| Compound | Symmetry | System | lab value | Theory | Volume [Å³ per atom] |
|---|---|---|---|---|---|
| rhombohedral MgHgTe₂ | R3m, no. 160 | - | - | r²SCAN | 34.6 |
| monoclinic RuNiGe₂ | P2₁/m, no. 11 | (001) biaxial strain, ε = +1.2% | - | LDA | 13.9 |
| tetragonal YSc₂InN₄ | I4̄m2, no. 119 | (001) biaxial strain, ε = +0.75% | - | GGA-PBEsol | 12.5 |
| ZrGeO4 | I41/a | - | volume = 10.41 Å³/atom (diffraction) | SevenNet-l3i5 (machine-learned potential) | 10.8 |
| rhombohedral PtCoNi₂Si₈ | R3m, no. 160 | at 6 GPa | - | GGA-PBE | 13.5 |
| tetragonal Ca₂TiGeN₄ | I4̄, no. 82 | (001) biaxial strain, ε = -1% | - | GGA-PBE | 14.4 |
| hexagonal CrNbC₂ | P6̄m2, no. 187 | - | - | PET-OMat-S (machine-learned potential) | 10.0 |
| B2 TiZn | Pm-3m | - | - | LDA | 14.3 |
| 1T-niobium diselenide | - | (0001) biaxial strain, ε = -1% | unstrained NbSe2 (P-6m2): volume = 22.24 Å³/atom (diffraction) | PBE+D3(BJ) | 20.4 |
| tetragonal Sn₂CdZnO₄ | P4/mmm, no. 123 | - | - | LDA | 13.4 |
| rhombohedral K₄ZnBiAs | R3m, no. 160 | (101̄0) biaxial strain, ε = +0.5% | - | r²SCAN | 40.9 |
| WSSe | Cm | +0.8% biaxial strain in the (100) plane | - | PBE+D3(BJ) | 18.9 |
| monoclinic In₂AlGaAs₄ | Pm, no. 6 | ε_[100] = +0.5%, uniaxial | - | SevenNet-l3i5 (machine-learned potential) | 26.7 |
| hexagonal AlCu | P6̄m2, no. 187 | - | AlCu (C2/m): volume = 14.03 Å³/atom (diffraction) | LDA | 12.8 |
| Sc2Al | P63/mmc | - | - | GGA-PBEsol | 20.7 |
| orthorhombic MnCo₇ | Cmm2, no. 35 | ε_[100] = +1%, uniaxial | - | MACE-MPA-0 (machine-learned potential) | 11.0 |
| trigonal Hf₂WMo₃N₆ | P3m1, no. 156 | ε_[0001] = +0.8%, uniaxial | - | GGA-PBEsol | 10.4 |
| monoclinic Ag₂SnHfO₄ | Cm, no. 8 | - | - | vdW-DF-cx | 13.3 |
| cubic Na₂Cd₃S₄ | P4̄3m, no. 215 | - | - | GGA-PBEsol | 24.6 |
| trigonal PbSn | P3m1, no. 156 | - | - | GGA-PBE | 33.8 |
| rhombohedral Ga₂TeSe | R3m, no. 160 | - | - | SevenNet-0+D3(BJ) (machine-learned potential) | 26.9 |
| MnTiO3 | R3c | at 2.5 GPa | MnTiO3 (R-3) at ambient pressure: volume = 10.89 Å³/atom (diffraction) | MACE-MPA-0 (machine-learned potential) | 11.2 |
| orthorhombic SnSi₂Ge₃ | Imm2, no. 44 | (001) biaxial strain, ε = +2.4% | - | GFN1-xTB (tight binding) | 24.9 |
| tetragonal molybdenum monoboride | - | (110) biaxial strain, ε = -3.6% | unstrained MoB (I41/amd): volume = 10.23 Å³/atom (diffraction) | LDA | 9.5 |